Simulation summary

Within DFT-PBEsol, Ta3Nb2Rh (P4/mmm) (-0.75% biaxial strain in the (001) plane) is found to have a mean atomic volume of 16.8 Å³ per atom.
Within rev-vdW-DF2, SnIrSe₄ (P2/m, no. 10) is found to have a mean atomic volume of 22.9 Å³ per atom.
Within PET-OMat-S (machine-learned potential), ε-titanium(II) oxide is found to have a mean atomic volume of 10.5 Å³ per atom. In experiments on TiO (Fm-3m), the volume is 9.89 Å³/atom (diffraction).
BiSe₂ (bismuth diselenide) (P1̄, no. 2) (pressurized to 4 GPa) was studied in rVV10, where its mean atomic volume equals 27.2 Å³ per atom.
Within HSE06+D3, C₆H₁₁Cl₃O₂ (P2₁/c, no. 14) is found to have a mean atomic volume of 10.3 Å³ per atom. Experiment gives it a volume of 10.45 Å³/atom (223 K, diffraction).
CoTa (Cmcm, no. 63) was studied in MACE-MPA-0 (machine-learned potential), where its mean atomic volume equals 14.2 Å³ per atom.
Within HSE06+D3(BJ), Zn₂CuPdSr₄ (P6̄m2, no. 187) is found to have a mean atomic volume of 31.6 Å³ per atom.
rocksalt beryllium monoxide was studied in DFT (r2SCAN), where its mean atomic volume equals 6.0 Å³ per atom. Measurements on BeO (P63mc) find a volume of 6.90 Å³/atom (diffraction).
Al₁₂Mn (Im3̄, no. 204) was studied in DFT (r2SCAN), where its mean atomic volume equals 15.6 Å³ per atom.
Within DFT (r2SCAN), Ta6MoW4Ni (Imm2) is found to have a mean atomic volume of 16.4 Å³ per atom.
face-centered cubic zirconium was studied in DFT-PBEsol (remark: doubtful), where its mean atomic volume equals 22.3 Å³ per atom. Experiment gives Zr (Im-3m) a volume of 23.72 Å³/atom (diffraction).
Hg₂Pb₂S₃Te (R3m, no. 160) was studied in DFT-PBEsol, where its mean atomic volume equals 31.4 Å³ per atom.
Au₂USi₂ (P4/nmm, no. 129) was studied in DFT-PBEsol (remark: not the ground state), where its mean atomic volume equals 18.2 Å³ per atom.
DyCd₃ (I4/mmm, no. 139) was studied in SevenNet-l3i5 (machine-learned potential) (remark: doubtful), where its mean atomic volume equals 23.3 Å³ per atom.
Sn₂Pb₃S₂Te₃ (R3m, no. 160) was studied in PET-OMat-S (machine-learned potential), where its mean atomic volume equals 31.0 Å³ per atom.
C₂H₆N₁₀S₂ (P1̄, no. 2) ((001) plane strained biaxially by -1%) was studied in rVV10, where its mean atomic volume equals 10.5 Å³ per atom.
Within r2SCAN+D3(BJ)-ATM, WMoTa₂Si₂C₆ (Cm, no. 8) ((001) plane strained biaxially by +1.2%) is found to have a mean atomic volume of 12.5 Å³ per atom.
Within SevenNet-0 (machine-learned potential), MoSrF₆ (R3̄m, no. 166) is found to have a mean atomic volume of 14.3 Å³ per atom.
Within PET-OMat-S (machine-learned potential), Ti₂Sb₂TeSe (Imm2, no. 44) is found to have a mean atomic volume of 22.4 Å³ per atom.
Within MACE-MPA-0 (machine-learned potential), Pb₂MgCaP₄ (C2, no. 5) is found to have a mean atomic volume of 29.0 Å³ per atom.
Au₂PdF₅ (C2/m, no. 12) was studied in SevenNet-l3i5 (machine-learned potential) (remark: doubtful: it relaxed to a cell whose proportions differ from the given one's by over 8%), where its mean atomic volume equals 18.6 Å³ per atom.
Tl₂Ca₆O (Fm3̄m, no. 225) was studied in DFT (r2SCAN), where its mean atomic volume equals 27.2 Å³ per atom.
GeSiC (I4̄m2, no. 119) ((001) plane strained biaxially by +1.5%) was studied in DFT (r2SCAN), where its mean atomic volume equals 14.3 Å³ per atom.
Within DFT (r2SCAN), AgCo (P2₁/m, no. 11) is found to have a mean atomic volume of 14.4 Å³ per atom.